[DFT (LDA)] Co₃P₂O₈ [P-1]: highest spin magnetic moment among all atomic sites = 2.590 μB; vs experiment: Co3P2O8 (P21/c): ordered moment = 3.49 μB (single crystal, for Co, 4.2 K, single-crystal neutron diffraction)
[PBEsol+DMFT] Ni₃CoFe₂Re₄ [P4mm]: theoretical band gap = 0.00 eV
[PET-OMat-S (machine-learned potential)] Mo₈V [I4/mmm]: Voigt–Reuss–Hill shear modulus = 105.7 GPa, VRH Young's modulus = 276.9 GPa, elastic stiffness constant C11 = 428.4 GPa, elastic stiffness constant C12 = 149.8 GPa, elastic stiffness constant C13 = 149.1 GPa, elastic stiffness constant C33 = 429.8 GPa
[optB88-vdW] Al₃Ir₇ [C2/m]: mean density of states in a window of roughly ±0.2 eV centred on EF = 0.528 states/eV per atom
[DFT-PBEsol] Co₆Hf₂B [Fm-3m], (001) in-plane biaxial strain of -1.5%: V/N = 11.2 Å3/atom
[DD-PBE0] HfTeHI [R3m]: theoretical band gap = 1.97 eV
[DFT-r2SCAN] InAg₂CuBa [I4mm], +1.5% uniaxial strain parallel to [001]: mean density of states in a window of roughly ±0.2 eV centred on EF = 0.480 states/eV per atom, strain energy = 0.688 meV per atom, applied uniaxial stress (σ > 0 for tension) = 0.519 GPa
[DFT-HSE06] Cu₃BrI₂ [Imm2]: average electron effective mass = 0.20 m_e
[MACE-MPA-0 (machine-learned potential)] InN [P42/mnm]: elastic stiffness constant C44 = 43.11 GPa, VRH Poisson's ratio = 0.319, empirical-model Hv = 6.833 GPa, polycrystalline P-wave velocity = 5.198 km s⁻¹, polycrystalline shear wave velocity = 2.678 km s⁻¹, Debye temperature (elastic) = 347.5 K; vs experiment: InN (P63mc): Debye temperature = 660 K (298 K); InN (wurtzite, P63mc): Knoop hardness = 1140 kgf/mm²
[DFT-PBEsol] Sc5Cu4Al [P4/mmm] (remark: without LO-TO splitting): top zone-centre optical mode = 289 1/cm
[DFT-PBEsol] LiCoBa₂N [P4/mmm]: bulk elastic modulus = 51 GPa
[DFT-r2SCAN] MoLiRbO₄ [P31c] (remark: doubtful): average electron effective mass = 4.35 m_e
[DFT-r2SCAN] hanawaltite (Hg₇O₃Cl₂), (001) in-plane biaxial strain of -1%: V/N = 22.7 Å3/atom; vs experiment: unstrained Hg7O3Cl2 (Pbcm): volume = 22.09 Å³/atom (diffraction)
[DFT-r2SCAN] Mo₂HfN₂ [Immm]: mean density of states in a window of roughly ±0.2 eV centred on EF = 0.428 states/eV per atom, Voigt–Reuss–Hill shear modulus = 96.99 GPa, VRH Young's modulus = 261.8 GPa, VRH Poisson's ratio = 0.350, polycrystalline P-wave velocity = 6.159 km s⁻¹, polycrystalline shear wave velocity = 2.961 km s⁻¹
[HSE06+D3(BJ)] Zr₂HfS₃Se₃ [Cm], (001) in-plane biaxial strain of +1.6%, no out-of-plane cell relaxation: theoretical smallest valence-to-conduction band gap at the same k-point = 1.696 eV
[DFT (LDA)] HfTiVTe6 [P3m1], -1.6% biaxial strain in the (0001) plane: mean density of states in a window of roughly ±0.2 eV centred on EF = 0.563 states/eV per atom, spin polarisation near the Fermi level = 35.87 %, highest spin magnetic moment among all atomic sites = 1.209 μB
[DFT-r2SCAN] OsMn₃Y₂Si₄ [P-4m2]: mean density of states in a window of roughly ±0.2 eV centred on EF = 0.472 states/eV per atom, spin polarisation near the Fermi level = -16.85 %, Voigt–Reuss–Hill shear modulus = 89.10 GPa, VRH Young's modulus = 219.7 GPa, elastic stiffness constant C11 = 228.9 GPa, elastic stiffness constant C12 = 107.9 GPa
[PET-OMat-S (machine-learned potential)] PtZr₃ [Cmcm]: V/N = 21.4 Å3/atom
[DFT-PBEsol] HfSrGe₂O₆ [F-43m] (remark: doubtful): average electron effective mass = 0.37 m_e
[AM05] NbZr₂HfO₈ [I4/mmm]: mean density of states in a window of roughly ±0.4 eV centred on EF = 0.390 states/eV per atom
[DFT-HSE06] HgLi₂SiS₂Se₂ [Fmm2]: V/N = 22.3 Å3/atom
[PET-MAD-S 1.6 (machine-learned potential)] MoIr3Al2 [P4/mmm]: formation energy = -0.75 eV per atom
[vdW-DF2] CuRuBr6 [C2/m]: mean density of states in a window of roughly ±0.2 eV centred on EF = 0.731 states/eV per atom, spin polarisation near the Fermi level = -8.71 %, highest spin magnetic moment among all atomic sites = 1.136 μB
[r2SCAN+D3(BJ)] MoSeTe [Pm]: formation energy = -0.43 eV per atom
[DFT-r2SCAN] AlGaPt₂Zr₂ [P-6m2]: theoretical band gap = 0.00 eV
[DFT-PBEsol] NaSeO₄ [P-1]: V/N = 14.4 Å3/atom
[DFT (LDA)] CdPb₅Se₃S₃ [P4/mmm]: V/N = 25.0 Å3/atom
[DFT-PBEsol] ordered EuS₀.₅Te₀.₅ [P4/mmm], +3% uniaxial strain parallel to [100]: lattice constant c = 6.092 Å, D_calc = 6.726 g/cm³, mean nearest-neighbour distance = 3.046 Å, shortest center-to-vertex distance in the Eu coordination polyhedron = 3.046 Å, d_max from Eu to its first coordination shell = 3.066 Å, mean transverse strain ε_trans = -0.791 %
[PET-OMat-S (machine-learned potential)] NbV2CrN4 [Cmmm]: formation energy = -0.83 eV per atom
[DFT (LDA)] VPtHfS₆ [P312] (remark: doubtful: it includes the strain energy of another functional's geometry): formation energy = -0.98 eV per atom
[EAM (force field)] L10 FeNi [P4/mmm], +2.4% uniaxial strain along [001], other dimensions held: strain energy = 7.166 meV per atom, applied uniaxial stress (σ > 0 for tension) = 8.738 GPa
[DFT-r2SCAN] CuAlSiTe4 [I-4], -2% biaxial strain in the (001) plane: strain energy = 3.268 meV per atom, average in-plane stress (tensile positive) = -0.879 GPa